First-principles data

Compound & Symmetry & System & measured & Functional & Remark & V/N [Å3/atom] \\
\hline
Ca-Pd-Ga-Al compound Ca$_2$PdGa$_3$Al$_4$ & P-4m2, No. 115 & - & - & r2SCAN & - & 19 \\
ruthenium cobalt silicide RuCo$_3$Si$_8$ & Cmmm, No. 65 & P = 4 GPa & - & r2SCAN & - & 13 \\
Ni-Pt compound NiPt & P2/m, No. 10 & - & - & MEAM (force field) & - & 13 \\
Hf-Ta-Ag compound Hf$_5$TaAg$_2$ & P-4m2, No. 115 & - & - & HSE06 & - & 20 \\
ordered HgS0.25Se0.25Te0.5 & I-4 & - & - & r2SCAN & - & 32 \\
EuAgTeF & P4/nmm, No. 129 & - & - & SOGGA & - & 21 \\
Ta-Mo-W-Al compound TaMo$_2$W$_3$Al$_2$ & C2, No. 5 & - & - & PBEsol & - & 15 \\
Rb2LiAsF6 & Fm-3m & - & - & HSE06 & - & 15 \\
CuAgAl$_2$S$_3$Te & Pm, No. 6 & - & - & HSE06 & - & 23 \\
Ag2CdGeS3Te & Pm & - & - & PET-OMAD-S (machine-learned potential) & - & 24 \\
Ti-Ni compound Ti$_3$Ni$_4$ & I4/mmm, No. 139 & - & Ti3Ni4 (R-3): volume = 13.23 Å³/atom (diffraction) & PET-OMat-S (machine-learned potential) & - & 13 \\
sodium cadmium aluminum telluride NaCd$_2$AlTe$_4$ & I-42m, No. 121 & - & - & r2SCAN & - & 35 \\
CdCrF6 & R-3 & - & volume = 13.42 Å³/atom (diffraction) & PET-OMat-S (machine-learned potential) & - & 15 \\
barium gold phosphide BaAu$_2$P$_4$ & Fddd, No. 70 & P = 6 GPa & BaAu2P4 (Fddd) at ambient pressure: volume = 22.54 Å³/atom (293 K, diffraction) & HSE06 & - & 21 \\
Mg$_2$CdBN$_3$ & P6$_3$/mmc, No. 194 & - & - & TM & - & 14 \\
zirconium platinum sulfide ZrPtS$_4$ & P2/m, No. 10 & (100) biaxial strain, ε = -1% & - & MACE-MPA-0+D3(BJ) (machine-learned potential) & - & 20 \\
Rh-Fe compound RhFe & I4$_1$/amd, No. 141 & - & RhFe (Pm-3m): volume = 13.41 Å³/atom (diffraction) & optPBE-vdW & - & 13 \\
Mo-Au compound MoAu$_5$ & P2/m, No. 10 & (001) biaxial strain, ε = +1.6% & - & PBEsol & - & 17 \\
Nb-Mo compound NbMo$_8$ & I4/mmm, No. 139 & - & - & PET-OMat-S (machine-learned potential) & - & 16 \\
C$_{34}$H$_{16}$ & P2$_1$/c, No. 14 & (001) biaxial strain, ε = -1.5% & unstrained C34H16 (P21/c): volume = 9.23 Å³/atom (100 K, diffraction) & HSE06+D3 & - & 9 \\
Ti4NiAg & P4/mmm & -1% biaxial strain in the (110) plane & - & PBEsol & - & 15 \\
Co4Pd3Ni2 & C2/m & - & - & r2SCAN & - & 12 \\
Fe-Mn-Ni compound FeMnNi$_3$ & Cmcm, No. 63 & P = 7.5 GPa & - & PBEsol & doubtful: it relaxed to a cell whose proportions differ from the given one's by over 8% & 10 \\
Ge$_2$H$_2$Cl$_4$ & P2$_1$/c, No. 14 & - & - & PBEsol+D3 & - & 21 \\
Pd-Au-In compound Pd$_4$AuIn & C2/m, No. 12 & - & - & vdW-DF-C09 & - & 16 \\
AlGaB4 & C2/m & - & - & SevenNet-l3i5 (machine-learned potential) & - & 9 \\
gold niobium telluride Au$_3$NbTe$_4$ & Imm2, No. 44 & - & - & SevenNet-0 (machine-learned potential) & - & 30 \\
tetrafluorogermane & Fdd2, No. 43 & - & GeF4 (I-43m): volume = 16.50 Å³/atom (diffraction) & r2SCAN+D3(BJ) & doubtful: it relaxed to a cell whose proportions differ from the given one's by over 8% & 16 \\
Fe3AlN4 & R3m & - & - & MACE-MPA-0 (machine-learned potential) & - & 10 \\
Ti4NbCN4 & R3m & - & - & r2SCAN & - & 10 \\
Ta5Mo & Cmmm & at 16 GPa & - & EAM (force field) & - & 16 \\
Ga$_2$AlBP$_3$Sb & P3m1, No. 156 & - & - & r2SCAN & - & 20 \\